Computed values

r2SCAN meta-GGA gives orthorhombic CoRhRu₂ (space group Pmm2) (+1% biaxial strain in the (001) plane) a theoretical band-gap energy of 0.00 eV. In the lab, Ge2SSe (alloy, Pnma) shows a band gap of 1.38 eV (polarised absorption and photoreflectance). DFT-LDA predicts that orthorhombic Ge₂SSe (space group Pmn2₁) has a theoretical band-gap energy of 0.74 eV. HSE06 hybrid DFT gives hexagonal GaInY₂Se₆ (space group P-6m2) (at 2 GPa) a theoretical band-gap energy of 0.43 eV. DFT (PBE) gives orthorhombic VHfO₄ (space group Cmmm) (-1.5% uniaxial strain along [001]) a theoretical band-gap energy of 0.00 eV.